formula  space group  case  theory  remark  result  measured
RbO$_3$Cl  R3m, rhombohedral  uniaxial strain ∥ [1$\bar{1}$00]: -0.8%  DFT-PBE  -  lattice parameter c 9.306 angstrom; D$_{calc}$ 2.860 g/cm³; avg. NN distance r$_{NN}$ 1.818 angstrom; min. Rb–1NN distance 3.048 angstrom; longest Rb–neighbour distance in the first coordination sphere 3.174 angstrom; average lateral strain 0.493 %  unstrained RbO3Cl (KBrO3 type, R3m): a = 6.092, c = 8.173 Å; unstrained RbO3Cl (R3m): density 3.19 g/cm³ (given as specific gravity)
ZnCdO$_2$  P4/mmm, tetragonal  (100) biaxial strain, ε = +2.4%  DFT (r2SCAN)  -  lattice parameter c 4.623 angstrom; D$_{calc}$ 7.341 g/cm³; avg. NN distance r$_{NN}$ 2.267 angstrom; min. Cd–1NN distance 2.267 angstrom; longest Cd–neighbour distance in the first coordination sphere 2.312 angstrom; out-of-plane strain ε$_⊥$ for the (100) orientation -2.197 %  -
Sr2RuSnO6  I4/m  +1.5% uniaxial strain along [110]  DFT-PBE  not the ground state  lattice parameter c 8.161 angstrom; D$_{calc}$ 6.128 g/cm³; avg. NN distance r$_{NN}$ 2.134 angstrom; min. Ru–1NN distance 1.973 angstrom; longest Ru–neighbour distance in the first coordination sphere 2.064 angstrom; average lateral strain -0.345 %  -
Na$_2$PtH$_4$  I4/mmm, tetragonal  (100) biaxial strain, ε = -1.5%  DFT-PBEsol  -  lattice parameter c 6.547 angstrom; D$_{calc}$ 4.654 g/cm³; avg. NN distance r$_{NN}$ 1.879 angstrom; min. Pt–1NN distance 1.649 angstrom; longest Pt–neighbour distance in the first coordination sphere 1.649 angstrom; out-of-plane strain ε$_⊥$ for the (100) orientation 0.725 %  unstrained Na2PtH4 (I4/mmm): a = 5.274, c = 6.788 Å (powder diffraction)